When a (11-20) slab of Al2NP in No. 156 (7.0-Å-thick slab) is calculated with revPBE+D3(BJ), the ionization potential is 5.35 eV.
When a (11-20) slab of α-copper(I) gallium oxide (7.4-Å-thick slab) is calculated with r2SCAN+D4, the ionization potential is 4.67 eV.
We ran rev-vdW-DF2 on a (100) slab of Ge2Si in No. 31 (hydrogen-terminated film, 5.9 Å thick) and found that its ionization potential is 4.78 eV.
When an isolated sheet of MoTe4Br in No. 2 (2-layer slab) is calculated with DFT-HSE06, the ionization potential is 5.30 eV.
When an isolated sheet of aluminium nitride (AlN) is calculated with optB88-vdW, the ionization potential is 5.58 eV.
When the (11-20) surface of ScAl3N4 in P3m1 (4.8 Å film) is calculated with DFT-HSE06, the ionization potential is 5.38 eV.
When a (100) slab of hafnium dioxide (HfO2) in No. 137 (7.1-Å-thick slab) is calculated with HSE06@PBE, the ionization potential is 6.96 eV.
We ran HSE06@PBE on a (010) slab of InGaAlN3 in No. 8 (9.7-Å-thick slab) and found that its ionization potential is 6.35 eV.
We ran DFT-PBE on a (100) slab of Si2CGe in No. 31 (8.5-Å-thick slab) and found that its ionization potential is 4.90 eV.
We ran AM05 on a (100) film of Ga2O3 (about 12 Å thick) and found that its ionization potential is 7.07 eV.
When a sheet of GeS is calculated with DFT-HSE06, the ionization potential is 5.50 eV.
When a sheet of Ge2PBr in Pmn21 (1 layer) is calculated with rSCAN, the ionization potential is 5.74 eV.
We ran PBE+D3(BJ) on the (11-20) surface of Ga2AlB2P5 in R3m (7.2 Å film) and found that its ionization potential is 5.25 eV.
When an isolated sheet of 1T-hafnium(IV) selenide in No. 164 (2-layer slab) is calculated with DFT (LDA), the ionization potential is 5.54 eV.
When a sheet of In2TeSe in Pmn21 (1 layer) is calculated with DFT (LDA), the ionization potential is 5.78 eV.
We ran PBE+D3(BJ) on an isolated sheet of ZnGeBr6 in No. 146 (1-layer) and found that its ionization potential is 6.90 eV.
We ran DFT (LDA) on a (010) slab of InGaAl2Sb4 in No. 8 (11.0-Å-thick slab) and found that its ionization potential is 4.87 eV.
When an isolated sheet of Ga2BiSbTe6 is calculated with PW91, the ionization potential is 5.19 eV.
When an isolated sheet of Ga6Te3Se2S is calculated with DFT-PBEsol (remark: doubtful), the ionization potential is 5.40 eV.
When a (110) slab of Sc4AlN5 in No. 139 (8.8-Å-thick slab) is calculated with DFT-PBE, the ionization potential is 3.36 eV.
We ran HSE06@PBE on a (11-20) slab of BaSrF4 in No. 166 (4.3-Å-thick slab) and found that its ionization potential is 8.68 eV.
When a (10-10) slab of wurtzite zinc telluride (14.8-Å-thick slab) is calculated with DFT-PBEsol, the ionization potential is 5.14 eV. In the lab, ZnTe (cubic) shows an ionisation energy of 5.76 eV (298 K, photoelectric threshold).
When a (010) slab of Si2GeN4 in No. 11 (7.4-Å-thick slab) is calculated with DFT (LDA), the ionization potential is 6.12 eV.
When a (11-20) slab of copper indium selenide (CuInSe2) in No. 160 (4.1-Å-thick slab) is calculated with DFT-PBEsol, the ionization potential is 5.33 eV. Experiment gives CuInSe2 (I-42d) an ionisation energy of 5.65 eV (single crystal, (011) face, photoelectron spectroscopy).
We ran DFT-PBEsol on a (010) slab of Cd4S2SeTe in No. 8 (4.3-Å-thick slab) and found that its ionization potential is 5.89 eV.
We ran optB86b-vdW on an isolated sheet of BiSbSe2Te in No. 12 (2-layer slab) and found that its ionization potential is 5.42 eV.
When the (100) surface of HfSnO4 in Cmmm (13.6 Å film) is calculated with DFT (LDA), the ionization potential is 7.84 eV.
When the (100) surface of SnGeSi in Imm2 (4.1 Å film, hydrogen-capped) is calculated with DFT-PBEsol, the ionization potential is 4.80 eV.
We ran DFT-PBEsol on the (010) surface of Ge2Sb2Te5 in Cm (6.0 Å film) and found that its ionization potential is 4.37 eV.
When a (110) slab of B3 aluminium antimonide (17.6-Å-thick slab) is calculated with DFT-HSE06, the ionization potential is 5.26 eV. In the lab, it shows an ionisation energy of 5.22 eV (single crystal, (110) face, 2e+17 carriers per cm³, 300 K, p-type, photoemission threshold).
We ran HSEsol on a (001) slab of orthorhombic tin(II) fluoride (16.3-Å-thick slab) and found that its ionization potential is 6.32 eV.
We ran HSE06@PBE on a (11-20) slab of HfSiC2 in No. 156 (10.1-Å-thick slab) and found that its ionization potential is 4.14 eV.